Simulation summary

[PET-MAD-S 1.6 (machine-learned potential)] SiO2 (space group P6222), ε_[0001] = -0.75%, uniaxial: volume per atom = 13.7 Å3/atom [lab value: unstrained SiO2 (P6222): volume 13.23 Å³/atom (diffraction)]
[PET-MAD-S 1.6+D3(BJ) (machine-learned potential)] ScLiF4 (space group R-3m): volume per atom = 10.8 Å3/atom
[r2SCAN] sinoite (Si2N2O), under biaxial strain of -2% in the (010) plane: E(ε) − E(0) = 10.43 meV atom⁻¹, mean in-plane stress (negative in compression) = -7.037 GPa
[bond-order (force field)] zinc-blende GaAs (space group F-43m), under biaxial strain of +1.5% in the (001) plane (remark: without LO-TO splitting): ω_max(Γ) = 301 cm⁻¹ [lab value: unstrained GaAs (F-43m): highest zone-centre phonon 269 cm⁻¹ (far-infrared ellipsometry)]
[PBE+D3(BJ)] Sc3InS3Se3 (space group R3m): volume per atom = 22.5 Å3/atom
[optB88-vdW] ordered Ga0.5Al0.5As0.5Sb0.5 (space group P3m1), +3.6% [1-100]/[0001] shear strain: E(ε) − E(0) = 2.824 meV atom⁻¹, shear stress component = 0.923 GPa
[PET-MAD-S 1.6 (machine-learned potential)] wurtzite BAs (space group P63mc): energy relative to zinc blende = 15.67 meV atom⁻¹
[r2SCAN+D3(BJ)] LuTaS2Se2 (space group Pm), keeping the InTaS2Se2 lattice (remark: doubtful): density of states N(E) averaged over approximately EF ± 0.2 eV = 0.064 states/eV per atom